DFT results

Experiment gives Rh (Fm-3m) a C44 of 184.1 GPa (single crystal, 300 K). WC predicts that Rh has a C44 of 211.4 GPa.

PBEsol predicts that TiPdSi (F-43m) has a Hill-averaged Poisson ratio of 0.326, a polycrystalline longitudinal sound velocity of 6.276 km s⁻¹, an aggregate shear-wave velocity VS of 3.191 km s⁻¹ and a Debye characteristic temperature from elastic data of 419.5 K.

PBEsol predicts that InGaAl₂O₆ (Cm, no. 8) ((010) in-plane biaxial strain of -0.75%) has a unit-cell edge length a of 12.23 angstrom, a cell length b of 3.083 angstrom, a lattice parameter c of 5.850 angstrom, a density ρ of 5.176 g cm⁻³, an average nearest-neighbor distance ⟨dNN⟩ of 1.844 angstrom and a shortest Al–neighbor distance in the first coordination shell of 1.762 angstrom.

PET-OMat-S+D3(BJ) (machine-learned potential) predicts that Hf₂TiSiO₈ (I4̄m2, no. 119) ((001) in-plane biaxial strain of +2%) has a strain-induced change in total energy of 10.36 meV atom⁻¹ and an average in-plane stress (σxx + σyy)/2 (tensile > 0) of 6.954 GPa.

PBE predicts that Ga₄P₂AsSb (Pmm2, no. 25) ((100) in-plane biaxial strain of +2%) has a longest center-to-vertex distance in the P coordination polyhedron of 2.473 angstrom and a strain component in the direction normal to (100) of -0.923 %.

PET-OMat-S (machine-learned potential) gives L12 TiZn₃ (in the VZn₃ lattice) a minimum optical phonon frequency ω_min at the Γ point (imaginary modes negative) of 158.0 cm-1.

SevenNet-l3i5 (machine-learned potential) predicts that Pb₂SnZr₃O₉ (P4/mmm, no. 123) (remark: without LO-TO splitting) has a highest-frequency Γ mode without LO–TO splitting of 724 cm-1.

PET-MAD-S 1.6 (machine-learned potential) gives In3ScAl2N6 (P31m) a G_VRH of 71.42 GPa, an isotropic Young's modulus in the Voigt–Reuss–Hill (VRH) scheme of 186.9 GPa, a C11 of 264.6 GPa, a C12 of 123.3 GPa, a C13 of 103.6 GPa and a C33 of 274.5 GPa.